orthorhombic CsPbBr<sub>3</sub> (+0.8% axial strain in the [001] direction) was studied in HISS, where its calculated direct gap E<sub>g</sub>,dir equals 4.169 eV.
Ge2 Pb3 Se1 Te4 [#160] was studied in r2SCAN, where its calculated direct gap E<sub>g</sub>,dir equals 0.684 eV.
Within HSE06, Ba2SiO4 [Fddd] (on the lattice of Sr2SiO4) is found to have a calculated direct gap E<sub>g</sub>,dir of 6.094 eV.
Within HSE06, ordered Cd<sub>0.25</sub>Zn<sub>0.75</sub>Se<sub>0.75</sub>Te<sub>0.25</sub> [#8] (-3% axial strain in the [001] direction) is found to have a calculated direct gap E<sub>g</sub>,dir of 1.401 eV, a strain energy per atom of 4.361 meV/atom and a uniaxial stress (tension positive) of -1.764 GPa.
Sr2AlNbO6 [Fm-3m] (+2% biaxial strain in the (001) plane) was studied in PBE0, where its calculated direct gap E<sub>g</sub>,dir equals 5.098 eV.
ordered Ga<sub>0.25</sub>Al<sub>0.75</sub>N [#160] was studied in LAK, where its calculated direct gap E<sub>g</sub>,dir equals 4.100 eV. Measurements on Ga0.25Al0.75N (alloy, wurtzite, P63mc) find a band gap of 5.25 eV (film, 300 K, deep-UV photoluminescence).
O3 Pb1 Ti1 [#11] (+3% (100) biaxial strain) was studied in HSE06, where its calculated direct gap E<sub>g</sub>,dir equals 4.258 eV, its strain energy per atom equals 7.778 meV/atom and its mean in-plane stress σ<sub>∥</sub> (positive = tensile) equals 2.592 GPa.
Ba4SnSiSe8 [Pm] was studied in HISS, where its calculated direct gap E<sub>g</sub>,dir equals 2.887 eV.
Within r2SCAN, In2 Mg1 S3 Se1 [#1] (+1.2% axial strain in the [100] direction) is found to have a calculated direct gap E<sub>g</sub>,dir of 2.227 eV.
Within HSEsol, 15R-ZnS (+4.5% (0001) biaxial strain) (remark: doubtful: a label or description may not fit the structure that was computed) is found to have a calculated direct gap E<sub>g</sub>,dir of 2.858 eV. Experimentally, unstrained ZnS (sphalerite, F-43m) has a band gap of 3.54 eV (298 K).
As2 Ga3 P1 [#186] was studied in HSEsol, where its calculated direct gap E<sub>g</sub>,dir equals 1.520 eV.
Within HSE06, Pb6S3SeTe2 [C2/m] is found to have a calculated direct gap E<sub>g</sub>,dir of 0.819 eV.